Simulation summary

With MS2, we obtain for ZrWC in #156 (biaxial ε∥ = -0.75%, (11-20) plane) a N(E) within ~0.2 eV of EF of 0.454 states/eV per atom and a mean magnitude of the group velocity on the Fermi surface of 2.160 10⁵ m/s.
Calculations on Ge4SSe3 in #26 (ε = -3% along [100], all other strain components zero) with HSE06@PBE yield a calculated band gap Eg of 0.97 eV. Experiment gives GeS0.25Se0.75 (alloy, Pnma) a band gap of 1.27 eV (nanostructure, diffuse reflectance).
Calculations on MgZn2O3 in #12 (biaxial ε∥ = -1.5%, (001) plane) with GGA-PBEsol (remark: doubtful) yield a direction-averaged hole mass mh (harmonic mean) of 0.928 m0.
With GGA-PBEsol, we obtain for Mo in Im-3m a N(E) within ~0.2 eV of EF of 0.618 states/eV per atom, a mean magnitude of the group velocity on the Fermi surface of 8.010 10⁵ m/s, an isotropically averaged Drude plasma energy of 8.818 eV and a directionally averaged resistivity–mean free path product of 5.851 10⁻¹⁶ Ω m². In experiments on Mo (Im-3m), the plasma energy is 7.2 eV (295 K, Drude fit). In experiments on Mo (Im-3m), the product of resistivity and mean free path is 7.7 10⁻¹⁶ Ω m² (film, 295 K, by Fuchs' model, Fuchs-Sondheimer fit of resistivity against thickness).